DFT results

Crystal	Symmetry	Case	Functional	Remark	Result	experimental value
CaPbHf2O6	Imm2	-	PET-OMAD-S (machine-learned potential)	without LO-TO splitting	highest-frequency Γ mode without LO–TO splitting 783 cm-1	-
BaNi2Ga2	C2/m	-	r2SCAN	-	formation energy -0.36 eV/atom	-
MgLiCuSnS4	#82	+1% (001) biaxial strain	RS-DDH+SOC	-	calculated lowest direct bandgap 2.473 eV	-
ordered InP0.25Sb0.75	#160	-	r2SCAN	-	volume per atom 32.8 Å³/atom	-
Ba3P2O2Se6	P-3m1	+1.5% biaxial strain in the (0001) plane	PET-OMat-S (machine-learned potential)	-	strain energy per atom 1.617 meV atom⁻¹; direction-averaged in-plane stress σip (positive for tension) 0.577 GPa	-
rhombohedral BaTiO3	-	-	LDA	-	volume per atom 12.3 Å³/atom	volume = 12.84 Å³/atom (diffraction)
Ca2CoPt3	#166	-	HISS	not the ground state; without LO-TO splitting	highest-frequency Γ mode without LO–TO splitting 255 cm-1	-
Ag2ZnGeS3Se	#8	-	HSE12s	-	calculated lowest direct bandgap 1.572 eV	-